Calculated properties

Compound & Space group & System & Method & Remark & Result & experimental value \\
\hline
Sr$_{3}$CaRu$_{2}$O$_{9}$ & P2$_{1}$/c, #14 & - & HSE06 & not the ground state & theoretical widest band gap in the vicinity of the Fermi level 1.943 eV; theoretical occupied-unoccupied gap 1.943 eV; largest on-site spin moment 2.128 μ_B & ordered moment = 1.77 μB (for Ru, 1.5 K, neutron powder diffraction) \\
Ag$_{3}$Al$_{5}$ & P1, #1 & neutral Al monovacancy (site 5 of 5), 32 atoms/cell & r2SCAN & - & N(E) within ~0.4 eV of E$_{F}$ 0.318 states/eV per atom & - \\
Ru$_{4}$Co$_{5}$ & I4/mmm, #139 & - & r2SCAN & - & heat of formation 0.18 eV/atom & - \\
Cs2ScCl5 & P4/mmm & Mg substituting for Sc, 1 in 4 & PBEsol & doubtful: the moment doesn't fit the electron count, so bands are partly filled on this k-mesh & net spin magnetic moment per cell 0.796 μ_B; largest on-site spin moment 0.120 μ_B & - \\
BaCu$_{2}$P$_{2}$ & P4/nmm, #129 & (100) slab, d$_{slab}$ = 8.5 Å & vdW-DF-cx & - & N(E) within ~0.2 eV of E$_{F}$ 0.440 states/eV per atom & - \\
rutile iridium(IV) oxide & - & (101) slab, d$_{slab}$ = 12.9 Å & LDA & doubtful: it includes the strain energy of another functional's geometry & specific surface energy 2.21 J/m2 & - \\
Pb$_{6}$SeTe$_{5}$ & Pmmm, #47 & Te-site P (site 3 of 3), 1 out of 10 & HSE06 & - & theoretical widest band gap in the vicinity of the Fermi level 0.902 eV; theoretical occupied-unoccupied gap 0.000 eV & - \\
ReGaSi & P4/nmm, #129 & (110) slab, d$_{slab}$ = 6.7 Å & PBEsol & - & work function φ 4.36 eV & - \\
AuCu$_{2}$InSn$_{4}$ & P$\bar{3}$m1, #164 & - & r2SCAN & - & cell volume per atom 22.0 Å³/atom & - \\
MgHgTe$_{2}$ & Pmn2$_{1}$, #31 & (100) slab, d$_{slab}$ = 6.9 Å & SCAN+rVV10 & - & valence band maximum below the vacuum level 5.45 eV & - \\
A15 trimolybdenum silicide & Pm$\bar{3}$n, #223 & Mo-site Co, 1 out of 24 & HSE12s & - & N(E) within ~0.4 eV of E$_{F}$ 0.382 states/eV per atom; spin polarisation near the Fermi level 1.05 %; net spin magnetic moment per cell 2.784 μ_B; largest on-site spin moment 2.451 μ_B & - \\
L12 VIr$_{3}$ & - & Ir-site Ru, 1 out of 24 & r2SCAN & - & lattice constant a 3.808 angstrom; average distance from the dopant site to its 12 nearest neighbors 2.683 angstrom; relative change in volume per atom -0.118 % & - \\
Cs2In2As2O & C2/m & (110) surface, 12.1 Å film & MS-PBEl & doubtful: it includes the strain energy of another functional's geometry & specific surface energy 0.33 J/m2 & - \\
Hf$_{5}$ZrC$_{4}$N$_{2}$ & P3m1, #156 & C-site Cl (site 1 of 4), 1 out of 16 & PET-OMAD-S (machine-learned potential) & - & energy of substitution 2.60 eV & - \\
Be$_{12}$Au & I4/mmm, #139 & Au-site Pd, 1 out of 4 & HSE06 & - & N(E) within ~0.4 eV of E$_{F}$ 0.177 states/eV per atom & - \\
Ru$_{8}$GeSi$_{7}$ & P4/mmm, #123 & Si-site Sb (site 5 of 5), dopant: Sb, 7.14% & HSE06 & - & N(E) within ~0.4 eV of E$_{F}$ 0.120 states/eV per atom & - \\
TaRu5 & P-62m & (10-10) surface, 4.1 Å film & r2SCAN & - & specific surface energy 3.01 J/m2 & - \\
InGa2As2Sb & Imm2 & (100) surface, 8.4 Å film & MACE-MPA-0 (machine-learned potential) & - & specific surface energy 0.41 J/m2 & - \\
Zr$_{8}$NO$_{2}$ & - & (10$\bar{1}$0)-oriented film, roughly 12 angstroms thick, using the ordered phase's crystallographic axes, outermost oxygen atoms replaced by sulfur & HSEsol & - & N(E) within ~0.2 eV of E$_{F}$ 0.592 states/eV per atom & - \\
MgY2HfO6 & P21/c & - & MACE-MPA-0 (machine-learned potential) & - & G$_{H}$ 75.34 GPa; Hill-averaged Young's modulus 192.6 GPa; ν (Hill average) 0.278; longitudinal acoustic velocity (polycrystalline average) 6.202 km s⁻¹; S-wave velocity of the polycrystalline material 3.437 km s⁻¹; elastic Debye temperature θ$_{D}$ 492.4 K & - \\
L10 NbIr & - & - & r2SCAN+SOC & - & N(E) within ~0.4 eV of E$_{F}$ 0.827 states/eV per atom & - \\
Hf$_{2}$Ti$_{2}$CN$_{3}$ & P4/mmm, #123 & C-site S, 1 out of 4 & LDA & - & N(E) within ~0.4 eV of E$_{F}$ 0.388 states/eV per atom & - \\
AgCu2Al5 & Cm & - & PBEsol & - & N(E) within ~0.4 eV of E$_{F}$ 0.293 states/eV per atom & - \\
Co$_{2}$AsTe$_{2}$ & - & As-site Al in a sheet, 1 out of 7 & r2SCAN+SOC & doubtful & work function φ 4.88 eV & - \\
Ti$_{2}$AgAl$_{3}$ & C2/m, #12 & Ag-site Cu, 1 out of 6 & r2SCAN+SOC & - & energy of substitution -0.29 eV & - \\
Ba$_{3}$NiO$_{4}$ & R$\bar{3}$c, #167 & - & LC-ωPBE & - & theoretical widest band gap in the vicinity of the Fermi level 8.825 eV; theoretical occupied-unoccupied gap 8.825 eV; largest on-site spin moment 1.470 μ_B & - \\
VMoP$_{2}$ & P$\bar{3}$m1, #164 & (10$\bar{1}$0) slab, d$_{slab}$ = 10.9 Å & r2SCAN & - & mean nearest-neighbor separation 2.357 angstrom; separation of the film's two opposite outermost atomic planes 10.16 angstrom; shortest interatomic distance 2.276 angstrom & - \\
CdSn3Se4 & P4/mmm & (110) surface, 8.8 Å film & HSE06 & - & electron affinity (EA) 3.85 eV & - \\
CsGaSe2 & C2 & neutral Ga vacancy (site 2 of 2), 32-atom cell, from the pure elements & PET-OMat-S+D3(BJ) (machine-learned potential) & - & ΔE$_{f}$ 3.40 eV & - \\
ZrTi$_{3}$Te$_{8}$ & R$\bar{3}$m, #166 & - & rVV10 & - & bulk modulus 29 GPa & - \\
NbVO$_{5}$ & P2$_{1}$/m, #11 & (010) slab, d$_{slab}$ = 7.4 Å & PBEsol & - & valence band maximum below the vacuum level 6.80 eV & - \\
PbCdOCl$_{2}$ & P2$_{1}$/c, #14 & neutral Cl monovacancy (2-fold site), 40-atom supercell, elemental reference states & HSE06 & - & ΔE$_{f}$ 3.38 eV & - \\